DFT results

[r²SCAN] cubic Sr6SnO8 (space group Fm-3m): mass density = 4.93 g/cm³, energy relative to competing phases = 31 meV atom⁻¹, E_coh = 5.24 eV per atom
[r²SCAN+rVV10] monoclinic NpAsTe (space group P21/m): heat of formation = -1.14 eV per atom
[r²SCAN] orthorhombic Ba2HgS3 (space group Pnma): volume = 28.5 Å3/atom
[r²SCAN+rVV10] orthorhombic SmRhBi (space group Pnma): modulus of rigidity (G) = 35 GPa, Young's modulus = 96 GPa
[r²SCAN+rVV10] chalcopyrite cadmium tin arsenide (space group I-42d), (100) face: γ_surf = 0.73 J/m²
[r²SCAN+rVV10] tetragonal Zn2GeSe4 (space group I-42m): bulk modulus B0 = 44 GPa
[r²SCAN] Nb2S3 (space group P21/m): bulk modulus B0 = 88 GPa
[HSE] orthorhombic Zn3O(SO4)2 (zinc oxysulfate) (space group Cmcm): calculated lowest direct bandgap = 5.60 eV, mass density = 3.81 g/cm³, energy relative to competing phases = 13 meV atom⁻¹
[RPBE] cubic Ni2TiSi (space group Fm-3m), (110) face: E_ads(H) from RPBE = -0.69 eV, adsorption energy of OH calculated with the RPBE functional = -1.39 eV, relative adsorption energy Ead(H) − Ead(OH) at the RPBE level = 0.69 eV
[r²SCAN] cubic ScZr3O (space group Pm-3m), interstitial B atom (B_i): binding energy of a single interstitial B atom = 0.71 eV, volume occupied by a single inserted B atom = 10.8 Å³, change in total magnetic moment of the cell on adding one B atom = 0.00 μB
[r²SCAN+rVV10] tetragonal BaCuSb2 (space group P4/nmm), (201) face: electron work function = 4.01 eV
[r²SCAN] monoclinic HfTi5N5 (space group C2/m), (201) face: γ_surf = 2.09 J/m²
[the study of a defect in HSE06 (with r²SCAN's lattice and size correction)] monoclinic Y3BiS6 (space group P21/m), Y-site vanadium: donor level below the CBM (HSE06) = 2.09 eV, EA − E_VBM of the defect (HSE06) = 1.46 eV
[r²SCAN] rhombohedral Ba3(AsO4)2 (barium orthoarsenate) (space group R-3m): volume = 15.8 Å3/atom [experiment: volume = 15.63 Å³/atom (diffraction)]
[r²SCAN] hexagonal DyRh3Si2 (space group P6/mmm), neutral Rh-site vacancy (VRh), Rh-rich: E_f = 2.61 eV
[r²SCAN] BaTi6O13 (space group P-1), (21-1) surface: γ_surf = 0.87 J/m²
[HSE] orthorhombic CaTi2SnO6 (space group Pmn21): volume = 11.9 Å3/atom
[HSE] BaHf4N6 (space group Cmcm): calculated lowest direct bandgap = 1.25 eV, calculated Eg (with SOC) = 1.24 eV
[r²SCAN] monoclinic ordered Zr0.5Ti2.5N2 (space group C2/m), interstitial Zn atom (Zn_i): binding energy of a single interstitial Zn atom = -2.65 eV, insertion voltage for a single Zn atom = -1.33 V, volume occupied by a single inserted Zn atom = 15.0 Å³, change in total magnetic moment of the cell on adding one Zn atom = 0.00 μB
[r²SCAN] monoclinic Ca8Nb8O24N (space group Pm), no spin: mass density = 4.94 g/cm³, E_coh = 6.45 eV per atom, N(EF) = 0.266 per eV per atom
[r²SCAN] tetragonal ordered Hf0.25Zr0.75O2 (space group I-42m): modulus of rigidity (G) = 67 GPa, Young's modulus = 180 GPa
[TASK] rhombohedral GaAlAsP (space group R3m): calculated TASK band gap indirectness (E_dir − Eg) = 0.13 eV
[r²SCAN+rVV10] cubic double perovskite Ba2ScTaO6: heat of formation = -3.58 eV per atom
[r²SCAN] Y3Ga (space group Pm-3m): modulus of rigidity (G) = 31 GPa, Young's modulus = 76 GPa